Benchmark for C8H2Cl5N (P21/m)

Volume. Calculations give 15.59 Å³/atom with r2SCAN+rVV10. Experiment gives 16.51 Å³/atom (299 K, diffraction).